First-principles data

SrMgSi2O6 [C2/c] / an estimate of Eu²⁺'s light (r²SCAN+U ΔSCF and a learned potential's force constants, scaled to measurement) / estimated Eem(Eu²⁺, 5d → 4f) 2.69 eV